Simulation summary

cubic NiCu₂ (No. 225) was studied in GGA-PBEsol, where its density ρ equals 7.866 g/cc, its ⟨d_NN⟩ equals 2.335 Å, its length of lattice vector a equals 5.393 Å and its avg. NN distance at the Cu site (4 neighbors) equals 2.335 Å.
hexagonal WTaCo₆ (No. 187) (P = 20 GPa) was studied in CHGNet 0.3.0 (machine-learned potential), where its atomic volume equals 11 Å³ per atom.
neodymium iridate pyrochlore ((001) plane strained biaxially by +4.5%) was studied in GGA-PBE, where its highest spin moment of any atom equals 2.844 μ_B, its elastic strain energy equals 41.09 meV/atom and its average of the two in-plane principal stresses (tension taken as positive) equals 11.33 GPa. Experiment gives unstrained Nd2Ir2O7 (pyrochlore, Fd-3m) an ordered moment of 2.4 μB (powder, for Nd, neutron scattering).
Within GGA-PBE, orthorhombic cesium lead tribromide ((001) plane strained biaxially by +1.2%) is found to have an atomic volume of 41 Å³ per atom. Experiment gives unstrained CsPbBr3 (Pnma) a volume of 39.83 Å³/atom (diffraction).
1T-nickel ditelluride ((10-10) plane strained biaxially by +1.5%, remaining dimensions unchanged) was studied in PBE+D3(BJ), where its ⟨d_NN⟩ equals 2.586 Å, its d_min(Te–first shell) equals 2.586 Å and its maximum distance from Te to its first-shell neighbors equals 2.591 Å.
Within PET-MAD-S 1.6+D3(BJ) (machine-learned potential), tetragonal RbCs₄Cl₃Br₂ (No. 123) is found to have an atomic volume of 35 Å³ per atom.
Within GGA-PBE, IrNiGe2 (Pmn21) (-0.5% biaxial strain in the (001) plane) is found to have a maximum distance from Ir to its first-shell neighbors of 3.063 Å and a relative change in the (001) interplanar spacing of 0.597 %.
hexagonal WMoRu₆ (No. 187) was studied in GGA-PBE, where its electronic density of states near the Fermi level (within about 0.2 eV) equals 1.047 states/eV per atom.
tetragonal SrPbTi₂O₆ (No. 123) (P = 3 GPa) was studied in r²SCAN, where its atomic volume equals 12 Å³ per atom.
hexagonal Hf₂V₃Si (No. 194) was studied in GGA-PBE, where its net spin moment equals 0.0 Bohr magnetons per atom.
alpha-Si3N4 (P31c) (-1.5% biaxial strain in the (0001) plane) was studied in GGA-PBEsol, where its harmonic mean of the directional hole effective masses equals 1.477 m_0 and its average of the two in-plane principal stresses (tension taken as positive) equals -7.260 GPa.
Within GGA-PBE, K2PdF4 (I4/mmm) (-3% biaxial strain in the (001) plane) is found to have a relative change in the (001) interplanar spacing of 2.630 %.
Within GGA-PBEsol, orthorhombic Hf₂TiWO₈ (No. 47) ([100] axis strained uniaxially by +0.8%) is found to have an electronic density of states near the Fermi level (within about 0.4 eV) of 0.372 states/eV per atom, a near-E_F spin polarization of 22.79 %, a highest spin moment of any atom of 0.589 μ_B, an elastic strain energy of 0.706 meV/atom and a uniaxial stress σ (positive in tension) of 2.636 GPa.
Within rVV10, rhombohedral cadmium(II) iodide (No. 166) is found to have a K_0 of 20 GPa. In experiments on CdI2 (CdI2 type, P-3m1), the bulk modulus is 18.04 GPa (298 K, isothermal, Hill average of single-crystal elastic constants, Brillouin scattering).
orthorhombic CoFeB (No. 46) was studied in GGA-PBEsol, where its net spin moment equals 1.0 Bohr magnetons per atom.
clinopyroxene magnesium metagermanate ([001] axis strained uniaxially by +1.5%) was studied in SevenNet-l3i5+D3(BJ) (machine-learned potential), where its atomic volume equals 11 Å³ per atom. In the lab, unstrained MgGeO3 (C2/c) shows a volume of 10.88 Å³/atom (293 K, diffraction).
Cu6SeS5 (P3m1) (at 3 GPa) was studied in GGA-PBE, where its length of lattice vector a equals 3.789 Å, its unit-cell edge length c equals 16.50 Å, its density ρ equals 5.022 g/cc, its ⟨d_NN⟩ equals 2.221 Å, its d_min(Cu–first shell) equals 2.190 Å and its maximum distance from Cu to its first-shell neighbors equals 2.363 Å.
tetragonal Ca₂TiSiO₆ (No. 123) was studied in GGA-PBEsol, where its K_0 equals 202 GPa. As measured, Ca2TiSiO6 (Fm-3m) has a bulk modulus of 188 GPa (ultrasonic interferometry).
Sn3GeO8 (Immm) (+1.5% biaxial strain in the (100) plane, other dimensions held) was studied in vdW-DF-C09, where its harmonic mean of the directional hole effective masses equals 1.439 m_0.
CdI2-type hafnium diselenide was studied in rev-vdW-DF2, where its c33 equals 38.77 GPa, its c44 equals 11.27 GPa and its ν (Hill average) equals 0.218.
Within LDA, HfTi3Si4 (Pmmm) (at 7.5 GPa) is found to have an electronic density of states near the Fermi level (within about 0.2 eV) of 0.472 states/eV per atom.
vacancy-ordered double perovskite Cs2SnCl6 (Fm-3m) (-2% biaxial strain in the (110) plane) was studied in GGA-PBE (remark: doubtful), where its harmonic mean of the directional hole effective masses equals 2.100 m_0.
Within GGA-PBEsol, vacancy-ordered double perovskite Rb2PtBr6 (Fm-3m) is found to have an atomic volume of 31 Å³ per atom.
Within r2SCAN+rVV10, IrTe2 (P-3m1) (+2% biaxial strain in the (0001) plane) is found to have an electronic density of states near the Fermi level (within about 0.2 eV) of 0.560 states/eV per atom and a Fermi velocity averaged over the Fermi surface of 6.030 10⁵ m/s.